DFT results

Within DFT (PBE), zinc-blende cadmium(II) oxide ((110)-plane biaxial strain: +1%) is found to have a volume of 17 Å^3/atom. Experimentally, unstrained CdO (Fm-3m) has a volume of 12.95 Å³/atom (diffraction).

Within PET-MAD-S 1.6+D3(BJ) (machine-learned potential), half-Heusler titanium cobalt antimonide (F-43m, cubic) is found to have a volume of 16 Å^3/atom.

Within DFT (PBEsol), ScLuO3 (P3m1) is found to have a volume of 12 Å^3/atom.

tetragonal Cd2GeV (P4/mmm, tetragonal) was studied in r2SCAN meta-GGA (remark: doubtful), where its volume equals 19 Å^3/atom.

monoclinic FeMn6O8 (C2/m, monoclinic) was studied in PBE+U, where its volume equals 15 Å^3/atom.

Within PET-MAD-S 1.6 (machine-learned potential), rhombohedral Bi2CaPd4Zr (R-3m, rhombohedral) ((0001)-plane biaxial strain: +1%) is found to have a volume of 21 Å^3/atom.

Within Stillinger-Weber (force field), Zn5S3Se2 (R3m) is found to have a volume of 21 Å^3/atom.

Within SevenNet-l3i5 (machine-learned potential), tetragonal CuOsZr2 (P4/mmm, tetragonal) (uniaxial [110] strain of -1.6%) (remark: doubtful: it relaxed to a cell whose proportions differ from the given one's by over 8%) is found to have a volume of 18 Å^3/atom.

orthorhombic CsHf2LuO6 (Pmm2, orthorhombic) was studied in MACE-MPA-0 (machine-learned potential), where its volume equals 15 Å^3/atom.

B2 InPd (under an applied pressure of 10 GPa) was studied in DFT (PBEsol), where its volume equals 16 Å^3/atom.

Within DFT (PBEsol), orthorhombic Co2CuNi (Pmm2, orthorhombic) ((001)-plane biaxial strain: -1.2%) is found to have a volume of 10 Å^3/atom.

trigonal ordered ZnS0.5Te0.5 (P3m1, trigonal) (uniaxial [1-100] strain of -2.25%) was studied in DFT (PBEsol), where its volume equals 23 Å^3/atom.